DFT results

PBEsol predicts that In3GaAl2N6 (P3m1) (+1.5% uniaxial strain along [1-100]) has a computed direct band gap of 0.318 eV.

revTPSS gives molybdenum rhenium sulfide (MoReS4) (R3m) a density of states N(E) averaged over approximately EF ± 0.2 eV of 0.626 states/eV per atom.

PBEsol predicts that CrTiSiN (R3m) (+2% biaxial strain in (0001), no Poisson relaxation) has an average distance from each atom to its closest neighbor of 2.147 Å, a shortest Cr–X distance (X in the first shell) of 1.953 Å and a maximum first-shell Cr–neighbour separation r_max of 1.953 Å.

In experiments on unstrained Ag3SbS3 (R3c), the volume is 21.94 Å³/atom (diffraction). LDA predicts that pyrargyrite (Ag3SbS3) ((0001) in-plane biaxial strain of +1.2%) has a volume of 20 Å³/atom.

PBEsol gives PtNi intermetallic (P-6m2) an intraband plasma energy for polarisation parallel to the c axis of 4.987 eV, a ρ × λ (directional average) of 5.689 10⁻¹⁶ Ω m², an in-plane ρ0 × λ (⊥ c) of 5.423 10⁻¹⁶ Ω m² and a ρλ along the c-axis of 6.310 10⁻¹⁶ Ω m².

MS2 gives Co2BeGa intermetallic (Fm-3m) (lattice fixed to that of Co2MnGa) (remark: doubtful) a density of states N(E) averaged over approximately EF ± 0.2 eV of 0.354 states/eV per atom.

PBE gives zinc indium aluminum oxide (Zn3InAlO6) (R3m) ((0001) in-plane biaxial strain of +1%) a unit-cell parameter a of 3.328 Å, a c lattice constant of 41.55 Å, a density ρ of 5.425 g cm⁻³, an average distance from each atom to its closest neighbor of 1.977 Å, a shortest O–X distance (X in the first shell) of 1.885 Å and a maximum first-shell O–neighbour separation r_max of 2.216 Å.

Measurements on Hf0.5Ti0.5O2 (Pbcn) find a density of 7.21 g/cm³. PBE gives ordered Hf0.5Ti0.5O2 (C2/m) a unit-cell parameter a of 10.91 Å, a b lattice parameter of 3.914 Å, a c lattice constant of 7.812 Å, a density ρ of 6.192 g cm⁻³, an average distance from each atom to its closest neighbor of 1.979 Å and a β angle of the conventional unit cell of 111.0 degrees.

BLYP gives β-CoAl a density of states N(E) averaged over approximately EF ± 0.2 eV of 0.404 states/eV per atom and an average Fermi velocity of 2.974 10⁵ m/s.

WC predicts that Y4Te2Se (R-3m) has a density of states N(E) averaged over approximately EF ± 0.2 eV of 0.896 states/eV per atom.

LDA gives ZnAg3 (Cmmm) (remark: without LO-TO splitting) a highest optical phonon frequency at Γ of 214 cm⁻¹.

PBE0@PBE predicts that In2BP2As (Imm2) has a computed direct band gap of 1.956 eV.

PET-OMat-S (machine-learned potential) predicts that titanium tantalum aluminum carbide (Ti3Ta3Al2C4) (P-3m1) has a volume of 13 Å³/atom.

PBE+D3(BJ) predicts that Ag2CuBr3 (P-3m1) (remark: without LO-TO splitting) has a highest optical phonon frequency at Γ of 151 cm⁻¹.

LDA gives R8 Si (R-3) ((0001) in-plane biaxial strain of +2%) a lowest Γ-point phonon frequency excluding acoustic modes (imaginary reported as negative) of 132.4 cm⁻¹.

PBEsol+SOC predicts that a 2D slab of CuCdAsBr has a density of states N(E) averaged over approximately EF ± 0.2 eV of 0.244 states/eV per atom.

As measured, unstrained NiF2 (rutile, P42/mnm) has an ordered moment of 2 μB (for Ni). r2SCAN predicts that rutile NiF2 (P42/mnm) (+0.8% biaxial strain in the (001) plane) has a harmonic average of the effective mass of holes over crystal directions of 6.247 m0, a highest spin moment of any atom of 1.707 μB, an E(ε) − E(0) of 0.795 meV atom⁻¹ and an average in-plane stress (tensile positive) of 1.434 GPa.

In the lab, unstrained TiO2 (anatase, I41/amd) shows a hole mass of 0.8 m_e (298 K). PBE predicts that bronze-phase TiO2 (-1% strain applied along the [010] axis) (remark: doubtful) has a harmonic average of the effective mass of holes over crystal directions of 3.836 m0.

MACE-MPA-0 (machine-learned potential) gives copper indium gallium oxide (Cu2InGaO4) (P-3m1) ((0001) in-plane biaxial strain of -2.4%) a volume of 12 Å³/atom.

LDA predicts that Ta2MoCd intermetallic (Fm-3m) (remark: doubtful) has a DOS at the Fermi level of 0.227 states/eV per atom.

PBEsol gives calcium germanide (Ca2Ge) (Pnma) ((001) in-plane biaxial strain of -0.5%) a computed direct band gap of 0.191 eV.

SevenNet-l3i5 (machine-learned potential) predicts that ScGa2AlO6 (R3) has a Voigt–Reuss–Hill shear modulus of 85.08 GPa, an E_VRH of 222.4 GPa, a stiffness matrix element C11 of 342.6 GPa, a stiffness matrix element C12 of 163.4 GPa, a stiffness matrix element C13 of 110.3 GPa and a stiffness matrix element C33 of 293.3 GPa.

r2SCAN gives HfTa2MoC4 (Pmm2) a formation enthalpy of -0.6 eV/atom.

PBE predicts that L12 AuCu3 (Pm-3m) (+2% strain applied along the [001] axis) has a density of states N(E) averaged over approximately EF ± 0.2 eV of 0.297 states/eV per atom and an average Fermi velocity of 8.322 10⁵ m/s.

LDA gives HfMoN2 (P3m1) (remark: doubtful: it includes the strain energy of another functional's geometry) a formation enthalpy of -1.2 eV/atom.

r2SCAN gives Ru11Pt intermetallic (Pmm2) (+0.75% strain applied along the [100] axis) a computed bandgap energy of 0.0 eV.

PBEsol predicts that RhCo3 intermetallic (P-6m2) (at 20 gigapascals) has a volume of 11 Å³/atom.

Experimentally, CsAlSiO4 (Pna21) has a volume of 16.22 Å³/atom (diffraction). SevenNet-l3i5 (machine-learned potential) predicts that CsAlSiO4 (Pna2_1) has a volume of 17 Å³/atom.

PET-MAD-S 1.6 (machine-learned potential) predicts that Ti6CN5 (P-3m1) has a stiffness matrix element C44 of 188.3 GPa, a Poisson's ratio (Voigt–Reuss–Hill average) of 0.238, a polycrystalline longitudinal sound velocity of 9.383 km s⁻¹, an aggregate shear-wave velocity VS of 5.501 km s⁻¹ and a Debye temperature (elastic) of 852.4 K.

LDA predicts that lead nickel nitride (Pb2NiN2) (I4/mmm) (at 8 gigapascals) has a density of states N(E) averaged over approximately EF ± 0.2 eV of 0.828 states/eV per atom.

rev-vdW-DF2 gives Mo3WS8 (Imm2) (+2% biaxial strain in the (010) plane) a computed direct band gap of 1.225 eV.

In experiments on unstrained Al2O3 (corundum, R-3c), the highest zone-centre phonon is 751 cm⁻¹ (ceramic, Raman backscattering). PBEsol predicts that aluminum oxide (Al2O3) (R3m) (-1.2% strain applied along the [0001] axis) (remark: without LO-TO splitting) has a highest optical phonon frequency at Γ of 848 cm⁻¹.